1. PdTl2F6 in Fm-3m: PBEsol computed band gap 1.62 eV
2. BiGaSe3 in P21/m: PBEsol computed band gap 0.45 eV
3. SrCoGe2O6 in C2/c, (001) face, 10.5 Å thick: r2SCAN computed band gap 1.72 eV
4. Ni8InSn2 in Immm, (001) surface, 5.5 Å film: HSE06 computed band gap 0.00 eV
5. SrMgPdSi2 in I-4m2: HSE06 computed band gap 0.00 eV
6. Ti8V3CrIr4 in Pm-3m: PBEsol+DMFT computed band gap 0.00 eV
7. BaCF in C2/m, (010) face, 8.7 Å thick: PBEsol (remark: doubtful: the cell isn't fully relaxed) computed band gap 2.95 eV
8. ZrGeO4 (zirconium germanate) in P21/c: HSE06@PBE computed band gap 4.40 eV
9. SrCa8Pd6 in R-3: HSE06 computed band gap 0.00 eV
10. Pb2SeTe in I41/amd, (101) face, 11.2 Å thick: LDA computed band gap 0.69 eV; vs lab value: bulk PbSe0.5Te0.5 (alloy, Fm-3m): band gap 0.3 eV (300 K, optical gap)
11. Ca2AsH in P4/nmm, (100) face, 8.7 Å thick: HSE06 computed band gap 1.97 eV
12. fluorite neptunium dioxide, (110) face, 7.5 Å thick: HSE06 computed band gap 2.31 eV; vs lab value: NpO2 (Fm-3m): optical gap 2.85 eV (give or take 0.1, at room temperature, by optical absorption, on an epitaxial film)
13. YMnPdSi2 in I-4m2, (100) face, 4.0 Å thick: PBEsol computed band gap 0.00 eV
14. Fe3Ga, (10-10) film, about 13 Å thick: HSE06 computed band gap 0.00 eV
15. Ta3In in Pm-3n: HSE06 computed band gap 0.00 eV
16. Cu2O3 (copper(III) oxide) in Fdd2, (110) face, 11.2 Å thick: HSE06 computed band gap 0.87 eV